Simulation summary

[DFT (r2SCAN)] calcium metaantimonate in P6₃/mcm: V/N = 13.6 Å^3/atom [experiment: CaSb2O6 (P-31m): volume 13.27 Å³/atom (294 K, diffraction)]
[DFT (r2SCAN)] Ca₃Cu₂Zn₂P₄ in P3̄m1: static relative permittivity = 18.0